DFT results

Crystal, Symmetry, Case, experiment, Theory, Remark, Result
AlNi2Si2, "P-3m1, no. 164", -, -, MACE-MPA-0 (machine-learned potential), without LO-TO splitting, highest-frequency Γ mode without LO–TO splitting 386 cm⁻¹
CdPb2S3, "P-3m1, no. 164", -, -, DFT-PBEsol, doubtful, average electron effective mass 0.26 m₀
LiScRhP, F-43m, -, -, DFT-HSE06, -, formation enthalpy -1.03 eV/atom
In2O3, Pbcn, +4.5% biaxial strain in the (001) plane, unstrained In2O3 (R-3c): volume = 12.61 Å³/atom (diffraction), r2SCAN+D3(BJ)-ATM, -, atomic volume 12.9 Å³/atom
Co2Mn3O8, "P6_3mc, no. 186", -, -, SevenNet-l3i5 (machine-learned potential), not the ground state, "elastic stiffness constant C44 26.83 GPa; maximum zone-centre vibrational frequency of the computational cell 627.9 cm⁻¹; VRH Poisson's ratio 0.349; longitudinal wave velocity of the polycrystalline aggregate 5.950 km s⁻¹; speed of sound (shear waves, polycrystal) 2.867 km s⁻¹; θD^el 435.7 K"
HgCdZn2Se4, Pmm2, -, -, DFT (LDA), without LO-TO splitting, highest-frequency Γ mode without LO–TO splitting 224 cm⁻¹
AgBiBr6Cs2 double perovskite, -, at a pressure of 2 GPa, -, PET-OMAD-S (machine-learned potential), -, atomic volume 32.8 Å³/atom
Ge3Pb2Si3, "Cm, no. 8", -, -, DFT-PBEsol, -, Hill shear modulus 31.04 GPa; Young's modulus E in the Hill approximation 78.78 GPa; maximum zone-centre vibrational frequency of the computational cell 386.0 cm⁻¹; excess enthalpy over a mechanical mixture of C2/m PbSi3 and C2/m PbGe3 14.17 meV/atom; VRH Poisson's ratio 0.269; longitudinal wave velocity of the polycrystalline aggregate 4.101 km s⁻¹
AuCdNi2, "P4/mmm, no. 123", +0.5% strain applied along the [100] axis, -, DFT-PBEsol, -, lowest q = 0 optical phonon frequency ν_opt (minus sign if imaginary) 84.21 cm⁻¹
BaLa3Pd, "Pm-3m, no. 221", -, -, PET-OMat-S (machine-learned potential), -, Hill shear modulus 10.72 GPa; Young's modulus E in the Hill approximation 28.88 GPa; elastic stiffness constant C11 48.15 GPa; elastic stiffness constant C12 23.12 GPa; elastic stiffness constant C44 9.67 GPa; VRH Poisson's ratio 0.347
NiSn, P63/mmc, on the lattice of AuSn, -, DFT-HSE06, -, density of electronic states g(E) within roughly 0.2 eV on either side of the Fermi level 0.507 states/eV per atom; spin polarization near the Fermi level -6.95 %; maximum local spin moment 0.330 μ_B
CdPb4S5, "R-3m, no. 166", -, -, DFT-r2SCAN, without LO-TO splitting, highest-frequency Γ mode without LO–TO splitting 245 cm⁻¹
As4Mg3Mo, "Pmn2_1, no. 31", -, -, HISS+SOC, -, theoretical bandgap 1.17 eV
Fe3Rh, "Pm-3m, no. 221", -, Fe0.75Rh0.25 (alloy): saturation moment per atom = 2.39 μB (0 K), TASK, not the ground state, magnetic moment 2.55 Bohr magnetons per atom
LaLiOSe, P4/nmm, -, -, vdW-DF-C09, -, average electron effective mass 0.50 m₀
hexagonal close-packed Ru, -, -, "C13 = 168 GPa, C33 = 640.5 GPa, C44 = 189.2 GPa (hexagonal, single crystal, 293 K, ultrasonic), Poisson's ratio = 0.251 (hcp), longitudinal speed of sound = 6.53 km/s, transverse speed of sound = 3740 m/s (hcp)", DFT-PBEsol, -, "elastic stiffness constant C13 194.8 GPa; elastic stiffness constant C33 704.6 GPa; elastic stiffness constant C44 206.0 GPa; VRH Poisson's ratio 0.246; longitudinal wave velocity of the polycrystalline aggregate 7.109 km s⁻¹; speed of sound (shear waves, polycrystal) 4.126 km s⁻¹"
Cs2NbRbSe3Te, "Cm, no. 8", -, -, DFT-PBEsol, -, harmonic average of the effective mass of holes over crystal directions 1.800 m₀; Hill shear modulus 4.55 GPa; Young's modulus E in the Hill approximation 12.23 GPa; maximum zone-centre vibrational frequency of the computational cell 316.3 cm⁻¹; excess enthalpy over a mechanical mixture of R3m Rb3NbSe3Te and R3m Cs3NbSe3Te 1.271 meV/atom; VRH Poisson's ratio 0.343
Cu4Ni, "I4/m, no. 87", "(001) biaxial strain, ε = +2.4%", -, DFT-PBEsol, -, density of electronic states g(E) within roughly 0.2 eV on either side of the Fermi level 0.437 states/eV per atom; ΔE vs. the undeformed cell 5.524 meV/atom; mean biaxial stress (tension positive) 3.086 GPa
TaNiSi, F-43m, -, -, DFT (LDA), -, formation enthalpy -0.41 eV/atom
CuSiAsO, R3m, -, -, DFT-HSE06, -, average electron effective mass 0.32 m₀
Ca4HgO5, "I4/m, no. 87", -, -, MACE-MPA-0 (machine-learned potential), -, lowest q = 0 optical phonon frequency ν_opt (minus sign if imaginary) 96.56 cm⁻¹
Cu2GaSr2, "Immm, no. 71", -, -, BEEF-vdW, doubtful: it includes the strain energy of another functional's geometry, formation enthalpy -0.22 eV/atom
beta′-MoO3, -, shear strain of +4.5% between the [010] and [001] directions, -, DFT-r2SCAN, -, ΔE vs. the undeformed cell 4.288 meV/atom; τ 2.234 GPa
Y6Al2C, Fm-3m, on the lattice of Y6Al2O, -, DFT-r2SCAN, -, average nearest-neighbor distance 2.589 Å; average nearest-neighbor distance at the 6-coordinate C site 2.363 Å